Formula & Space group & System & Theory & Mean atomic volume [A^3/atom] & experiment \\
\hline
Ba3Al2Si2 & No. 71 & under biaxial strain of +1% in the (001) plane & DFT (PBEsol) & 30.8 & unstrained Ba3Al2Si2 (Immm): volume 29.86 Å³/atom (diffraction) \\
Cs2LiAlH6 & No. 225 & - & revPBE & 16.0 & - \\
WMoAl10 & No. 149 & P = 4 GPa & PET-OMat-S (machine-learned potential) & 15.0 & - \\
CuInGeSe4 & No. 82 & under biaxial strain of -2% in the (001) plane & SevenNet-0+D3(BJ) (machine-learned potential) & 24.4 & - \\
GeTiO3 & No. 38 & - & DFT (PBEsol) & 12.0 & - \\
PtCuSn2 & Pnnm & +1.5% biaxial strain in the (001) plane & PET-OMAD-S (machine-learned potential) & 19.4 & - \\
Ge2As2STe4 & No. 8 & - & DFT-LDA & 26.2 & - \\
Cs3Cl2Br & No. 187 & - & DFT (PBE) & 46.1 & - \\
SrSnTi2O6 & I-42m & - & MACE-MPA-0 (machine-learned potential) & 12.3 & - \\
CoNiGeSi & Pmn21 & - & DFT-LDA & 11.9 & - \\
HfWS3Se & P3m1 & - & DFT-LDA & 18.9 & - \\
La2MnSnO6 & C2/m & -1% uniaxial strain along [100] & DFT (PBEsol) & 13.2 & - \\
gamma-TiAl & - & - & DFT-LDA & 15.2 & - \\
GeO2 & No. 141 & - & rigid-ion Morse (force field) & 10.2 & GeO2 (P42/mnm): volume 9.26 Å³/atom (diffraction) \\
Cd2Mg6S5Se3 & No. 156 & - & PET-OMAD-S+D3(BJ) (machine-learned potential) & 23.6 & - \\
V2N & P-3m1 & - & PET-OMat-S (machine-learned potential) & 10.6 & - \\